Ag2PdO2 in Immm, neutral Ag vacancy, Ag-rich; DFT-r2SCAN; defect formation energy 0.42 eV
HfZrO4 (HZO) in Pc, silicon–tungsten complex (Si_Hf–W_Hf), ordered arrangement of the alloy atoms; DFT-HSE06 (remark: some electrons of Si_Hf–W_Hf(-6) may be the host's own; Si_Hf–W_Hf(-6) may not be converged; the host may rearrange around Si_Hf–W_Hf(-6)); net spin moment (charge -6) 0 μB
Sr3AlAs3 in Cmce, arsenic self-interstitial; DFT-HSE06; transition level above valence band (+3/+2) 0.06 eV; transition level below conduction band (+3/+2) 1.52 eV; transition level above valence band (+2/+1) 0.11 eV; transition level below conduction band (+2/+1) 1.47 eV
KF·2H2O in Pmc21, Cl on O's site, site 2a at 0 0.3 0.29, in the growth that favours it most; r2SCAN+rVV10 with HSE06 band edges; formation energy with Fermi level at valence band top (charge +1) -1.60 eV; formation energy with Fermi level at valence band top (charge -1) 6.88 eV
In2GeS4 in Pnma, arsenic incorporated on the germanium sublattice, defect formation energy minimized over growth conditions; r2SCAN with HSE06 band edges; formation energy with Fermi level in mid gap 0.86 eV
rutile-type iridium oxide, dilute solid solution of bismuth; DFT-r2SCAN (remark: it replaces Ir); heat of solution at saturation 1.83 eV; change of volume 10.3 Å³ per solute atom
thortveitite (scandium disilicate), nitrogen incorporated on the oxygen sublattice, Wyckoff position 4i (0.39, 0, 0.72); DFT-HSE06 (remark: further charges may be stable); transition level above valence band (0/-1) 2.94 eV; transition level below conduction band (0/-1) 3.45 eV
2H-molybdenum sulfide selenide, sulfur antisite on the molybdenum site, defect formation energy minimized over growth conditions; r2SCAN+rVV10 with HSE06 band edges (remark: further charges may be stable); formation energy with Fermi level in mid gap 3.85 eV
Y6FeSb2 in P-62m; r2SCAN+rVV10; volume 27.2 Å³/atom; vs observed: volume = 26.85 Å³/atom (diffraction)
Zn4Te3Se in P-43m, selenium interstitial migration, path: the easiest; HSE06 on a learned potential's paths; migration barrier 0.80 eV
SrPtGe in P2_13, dilute solid solution of yttrium; DFT-r2SCAN (remark: it replaces Sr); heat of solution at saturation 0.92 eV; change of volume -9.7 Å³ per solute atom
InGa2Sb3 in Cc, magnesium incorporated on the gallium sublattice, 4a site at (0.5, 0.25, 1.0); DFT-HSE06; transition level above valence band (0/-1) 0.01 eV; transition level below conduction band (0/-1) 0.63 eV